DFT-r2SCAN gives intermetallic Cr8Ir in I4/mmm (uniaxial [001] strain of +3%) a lattice constant a of 8.525 angstrom, a c of 2.928 angstrom, a density ρ of 9.493 g/cc, a mean nearest-neighbor separation of 2.411 angstrom, a minimum first-shell distance around Ir of 2.572 angstrom and a maximum distance from Ir to its first-shell neighbors of 2.928 angstrom.
DFT-HSE06 predicts that LaAlSiO in P6_3mc (at a pressure of 7.5 GPa) has a lattice constant a of 4.034 angstrom, a c of 10.40 angstrom, a density ρ of 4.757 g/cc, a mean nearest-neighbor separation of 2.115 angstrom, a minimum first-shell distance around Al of 1.801 angstrom and a maximum distance from Al to its first-shell neighbors of 1.801 angstrom.
DFT-r2SCAN predicts that ZrMoSn2S8 in C2/m has a lattice constant a of 12.62 angstrom, a lattice parameter b of 7.410 angstrom, a c of 7.133 angstrom, a density ρ of 4.049 g/cc, a mean nearest-neighbor separation of 2.491 angstrom and a lattice parameter β (conventional cell) of 123.1 degrees.
DFT-HSE06 predicts that Pb5MgSe3Te3 in P3m1 has a lattice constant a of 4.395 angstrom, a c of 21.73 angstrom, a density ρ of 7.673 g/cc, a mean nearest-neighbor separation of 3.083 angstrom, a minimum first-shell distance around Pb of 3.079 angstrom and a maximum distance from Pb to its first-shell neighbors of 3.220 angstrom.
As measured, Cs4CdBi2Cl12 (R-3m) has a = 7.588, c = 37.24 Å (298 K, powder XRD). DFT-r2SCAN predicts that Cs4CdBi2Cl12 in R-3m has a lattice constant a of 7.627 angstrom, a c of 37.40 angstrom, a density ρ of 3.933 g/cc and a mean nearest-neighbor separation of 2.847 angstrom.
DFT-r2SCAN predicts that Na4ZnP2 in R-3m has a lattice constant a of 4.957 angstrom, a c of 24.40 angstrom, a density ρ of 2.104 g/cc and a mean nearest-neighbor separation of 2.600 angstrom.
DFT-PBEsol predicts that HgGeTe in C2/m (at a pressure of 0.5 GPa) has a lattice constant a of 19.22 angstrom, a lattice parameter b of 4.018 angstrom, a c of 4.375 angstrom, a density ρ of 7.879 g/cc, a mean nearest-neighbor separation of 2.829 angstrom and a minimum first-shell distance around Hg of 2.903 angstrom.
DFT-PBEsol predicts that the iron cobalt silicide Fe3CoSi4 in R3 has a lattice constant a of 6.222 angstrom, a c of 7.647 angstrom, a density ρ of 6.584 g/cc and a mean nearest-neighbor separation of 2.266 angstrom.